DFT results

Q: What does PET-MAD-S 1.6 (machine-learned potential) give for an As substitutional on Si (site 4 of 4) in Ni3IrSi4 (space group Pm) (1 out of 16)?
A: The substitution energy is 0.61 eV.

Task: estimate the DFT-PBEsol result for In2GaAl3P2N4 (space group P1) (remark: doubtful: it includes the strain energy of another functional's geometry).
Answer: energy of mixing from In2GaAl3N6 and In2GaAl3P6 in the P31m structure 81.80 meV/atom

Q: What does DFT-PBEsol give for BaSrZnTeO6 (space group F-43m)?
A: The birefringence (extraordinary less ordinary index) is 0.000.

Task: estimate the DFT (r2SCAN) result for TiPdSi2 (space group Pmc21).
Answer: volume 14.8 Å³ per atom

Task: estimate the PET-OMat-S (machine-learned potential) result for Na3LiBr3Cl (space group R3m).
Answer: energy of formation -1.70 eV per atom

Q: What does SevenNet-l3i5 (machine-learned potential) give for chalcopyrite ZnGeP2 (space group I-42d)?
A: The volume is 20.5 Å³ per atom.
Experimentally, it has a volume of 20.05 Å³/atom (diffraction).

Task: estimate the DFT-PBEsol result for a Se substitutional on Te (next to 1 La and 4 Lu) in a sheet of LuLaTe6 (with 16.7% selenium and +2.4% equibiaxial strain in the sheet plane).
Answer: work function 5.16 eV

Q: What does PBE+D3(BJ) give for a neutral Te-on-Se antisite defect (site 4 of 4) in Mo4S3Se4Te (space group Cm) (24-atom simulation cell, with respect to the elemental phases)?
A: The defect formation energy is 0.64 eV.